HfZrS4 in P-3m1, -0.8% uniaxial strain along [1-100]
functional: PBE+D3(BJ)
a-axis length: 3.596 Å
c-axis lattice parameter: 11.49 Å
crystallographic density Dx: 5.114 g/cc
mean NN distance: 2.540 Å
min. Zr–1NN distance: 2.547 Å
longest Zr–neighbour distance in the first coordination sphere: 2.553 Å

Rb2LiSbI6 in Fm-3m
functional: DFT-r2SCAN
reciprocal of the direction-averaged inverse hole effective mass: 0.891 m0

WVSe4 in Cmmm
functional: DFT-PBE
remark: doubtful
highest spin magnetic moment among all atomic sites: 0.643 Bohr magnetons

IrCo5 in C2/m, +1.5% uniaxial strain along [100]
functional: LDA (VWN)
net magnetization: 1.24 μB per atom

SnGeO4 in C2/m
functional: DFT-r2SCAN
calculated minimum vertical band gap: 2.905 eV

ZnSnO3 in R3c, -1.2% biaxial strain in the (0001) plane
functional: rigid-ion Morse (force field)
ΔE vs. the undeformed cell: 3.378 meV atom⁻¹
avg. in-plane stress (+ = tension): -4.161 GPa

Mo6GaAs in Pm-3
functional: AM05
remark: doubtful: it includes the strain energy of another functional's geometry
formation enthalpy: -0.13 eV/atom

In3GaSe4, 2D form
functional: DFT (LDA)
remark: doubtful
conduction band minimum below the vacuum level: 4.50 eV

MoRh in R-3m, +2% biaxial strain in the (0001) plane, other dimensions held
functional: DFT-PBEsol
mean NN distance: 2.753 Å
min. Rh–1NN distance: 2.753 Å
longest Rh–neighbour distance in the first coordination sphere: 2.776 Å

Ta2NbW2C5 in R-3m
functional: DFT-PBEsol
remark: doubtful
DOS near EF (about ±0.2 eV): 0.324 states/eV per atom

InGa3Se4 in P3m1, on the lattice of InGa3S4
functional: DFT-r2SCAN
electron effective mass m*: 0.39 m0

BaAg2Se2 in P-3m1, on the lattice of BaAg2S2
functional: DFT-PBE
calculated VBM–CBM gap: 0.60 eV

Se5Te in C2, -1.5% biaxial strain in the (010) plane
functional: PBE+D3(BJ)
a-axis length: 12.49 Å
lattice constant b: 4.147 Å
c-axis lattice parameter: 7.035 Å
crystallographic density Dx: 5.727 g/cc
mean NN distance: 2.488 Å
min. Te–1NN distance: 2.654 Å

In3Sb2As in P3m1, +1.5% shear strain between [0001] and [11-20]
functional: DFT-PBE
mean NN distance: 2.771 Å
min. As–1NN distance: 2.680 Å
longest As–neighbour distance in the first coordination sphere: 2.769 Å

TiVO4 in Pmn21
functional: vdW-DF
formation enthalpy: -2.93 eV/atom

Pb2LaVO6 in Pmm2
functional: DFT-PBEsol
crystallographic density Dx: 7.078 g/cc
mean NN distance: 2.017 Å
a-axis length: 3.894 Å
lattice constant b: 7.582 Å
c-axis lattice parameter: 5.564 Å
average distance from the La site to its 5 nearest neighbors: 2.314 Å

TaWB2 in R-3m
functional: DFT-PBE
DOS near EF (about ±0.2 eV): 0.352 states/eV per atom
mean carrier speed at the Fermi energy: 5.075 10⁵ m/s

B2 HfRu, -3% biaxial strain in the (110) plane, other dimensions held
functional: DFT-PBEsol
DOS near EF (about ±0.2 eV): 0.221 states/eV per atom
ΔE vs. the undeformed cell: 48.69 meV atom⁻¹
avg. in-plane stress (+ = tension): -16.91 GPa

ZrPI, 2D form, +2% biaxial strain in its plane
functional: DFT (LDA)
remark: without LO-TO splitting
highest optical phonon frequency at Γ: 312 1/cm

Ag3ClBr2 in P-3m1
functional: HSE06@PBE
calculated minimum vertical band gap: 2.262 eV

In2Al3P2As3 in R3m, at 4 GPa
functional: DFT-r2SCAN
remark: without LO-TO splitting
highest optical phonon frequency at Γ: 456 1/cm

AlN in F-43m, +1.6% biaxial strain in the (110) plane
functional: GW (G₀W₀@PBE)
calculated minimum vertical band gap: 5.219 eV
expt.: AlN (F-43m): smallest direct gap 5.93 eV (film, spectroscopic ellipsometry)

Mg2SbCl in P3m1
functional: PET-OMat-S (machine-learned potential)
formation enthalpy: -0.86 eV/atom

Bi2YAlO6 in P4/mmm, on the lattice of Bi2ScAlO6
functional: WC
calculated VBM–CBM gap: 0.00 eV

Ga3AsSb2 in I-4m2, -1.2% uniaxial strain along [001]
functional: MACE-MPA-0+D3(BJ) (machine-learned potential)
ΔE vs. the undeformed cell: 0.505 meV atom⁻¹
applied uniaxial stress (σ > 0 for tension): -0.498 GPa

VTiCN in P4/mmm
functional: DFT (LDA)
DOS near EF (about ±0.2 eV): 0.512 states/eV per atom
mean carrier speed at the Fermi energy: 5.080 10⁵ m/s
modulus of rigidity (Hill average): 224.0 GPa
Hill-averaged Young's modulus: 547.3 GPa
C11: 581.7 GPa
C12: 233.7 GPa

In3GaP4 in P3m1, -1% uniaxial strain along [1-100]
functional: SevenNet-0 (machine-learned potential)
ΔE vs. the undeformed cell: 0.581 meV atom⁻¹
applied uniaxial stress (σ > 0 for tension): -0.740 GPa

B2 WMo
functional: AM05
remark: doubtful
mean carrier speed at the Fermi energy: 5.917 10⁵ m/s

ZrS in P4/nmm
functional: SevenNet-l3i5 (machine-learned potential)
cell volume per atom: 18.1 Å³/atom
expt.: volume 19.88 Å³/atom (diffraction)

Y2Bi2AsCl in P3m1
functional: optB88-vdW
DOS near EF (about ±0.4 eV): 0.695 states/eV per atom

SnGeSe2 in Pmc2_1, -0.75% biaxial strain in the (001) plane
functional: rev-vdW-DF2
remark: doubtful
electron effective mass m*: 0.22 m0

YTaO4 in I-4m2
functional: DFT-r2SCAN
formation enthalpy: -3.50 eV/atom
expt.: YTaO4 (M' monoclinic, P2/c): formation enthalpy -3.571 eV/atom (powder, 298 K, oxide melt solution calorimetry with literature oxide enthalpies)